Simulation summary

MnAl₂TiO₆ (R3)
functional: rigid-ion Morse (force field)
remark: not the ground state
volume: 9.7 Å³ per atom

BaGe₃O₄ (P-62c), +1.6% biaxial strain in the (10-10) plane
functional: SCAN
calculated smallest direct gap: 2.552 eV

Nb₅CN₄ (R-3m)
functional: r2SCAN meta-GGA
formation energy: -1.04 eV per atom

Hf₃Nb₃Ge₂Si (P-62m), on the lattice of Ti3Nb3Ge2Si
functional: DFT-LDA
density of states within about 0.2 eV of the Fermi level: 0.487 states/eV per atom

Mg₂YSbO₆ (R3), on the lattice of Mg2YBiO6
functional: DFT-LDA
electron effective mass: 0.42 electron masses

In₂CuO₄ (I4/mmm)
functional: DFT (PBEsol)
density: 7.389 g/cm³
mean distance to the nearest neighbour: 2.060 Å
lattice constant a: 3.793 Å
lattice constant c: 11.16 Å
mean distance from the In site to its 4 nearest neighbours: 2.183 Å
experiment: a = 3.957, c = 12.08 Å (diffraction)

Ba₂Hg₂PBiO (Cm)
functional: HSE06 hybrid DFT
remark: doubtful: the cells may differ in a second way, such as a distortion that only some of them made, so their differences needn't come from the stated change
calculated band gap: 0.00 eV

TaNiAgAl (F-43m)
functional: HSE06 hybrid DFT
elastic constant C44: 84.18 GPa
Poisson's ratio (Hill average): 0.377

PbCd2S3 (P3m1)
functional: GLLB-SC
hole mass (harmonic mean over directions): 0.950 m_e

Mg₂ScCrO₆ (C2/m)
functional: r2SCAN meta-GGA
mean distance from the Cr site to its 6 nearest neighbours: 1.876 Å

CoNi2Cu2Al5 (P4mm)
functional: vdW-DF-cx
magnetic moment: 0.04 μB per atom

Cd2SnMg2Se5 (I4mm)
functional: r2SCAN+rVV10
density of states within about 0.2 eV of the Fermi level: 0.090 states/eV per atom

VPd₃ (P6₃/mmc)
functional: PBEsol+SOC
magnetic moment: 0.00 μB per atom

Li₂KICl₂ (I-42m)
functional: AM05
electron effective mass: 0.41 electron masses

Sc5Sb4Se (I4/m)
functional: r2SCAN meta-GGA
lattice constant a: 9.176 Å
lattice constant c: 5.828 Å
density: 5.352 g/cm³
mean distance to the nearest neighbour: 2.868 Å
shortest distance from Sc to its first shell of neighbours: 2.836 Å
longest distance from Sc to its first shell of neighbours: 2.938 Å

Ni3Ga (I4/mmm)
functional: PBEsol+DMFT
largest lasting moment of a d shell in the paramagnet: 0.214 μB
largest instantaneous moment of a d shell: 1.020 μB
mass enhancement of the quasiparticles: 1.690

Na₃CrI₆ (P-31c)
functional: r2SCAN meta-GGA
density: 3.995 g/cm³
mean distance to the nearest neighbour: 2.896 Å
lattice constant a: 7.816 Å
lattice constant c: 13.87 Å
mean distance from the I site to its first shell of neighbours: 2.778 Å

Ag₄Zn₂TiGeS₈ (C2), on the lattice of Ag4Zn2TiGeSe8
functional: r2SCAN meta-GGA
mean distance to the nearest neighbour: 2.417 Å
mean distance from the S site to its 4 nearest neighbours: 2.544 Å

CoCuAg (I4mm), at 8 GPa
functional: HSE06 hybrid DFT
magnetic moment: 0.77 μB per atom

BaSrTi2O6 (P4/mmm), +1.6% biaxial strain in the (001) plane, other dimensions held
functional: DFT-LDA
calculated band gap: 1.62 eV
experiment: Ba0.5Sr0.5TiO3 (alloy, Pm-3m): optical gap = 3.2 eV (film, spin-coated at 8000 rpm on Si, annealed at 850 C, Tauc plot from reflectance)

Hg₂SiTe₄ (I-42m)
functional: r2SCAN+D4
volume: 34.0 Å³ per atom

PbAu₂SiS₄ (I222)
functional: DFT (PBEsol)
remark: doubtful: it relaxed to a cell whose proportions differ from the given one's by over 8%
volume: 22.8 Å³ per atom

Na₅H₄F (R-3m), +1% biaxial strain in the (0001) plane
functional: r2SCAN meta-GGA
electron effective mass: 0.52 electron masses

Co₂OS (Pmmn)
functional: r2SCAN meta-GGA
remark: doubtful: a missing or small moment may come from starting with too little spin, or none
calculated band gap: 0.00 eV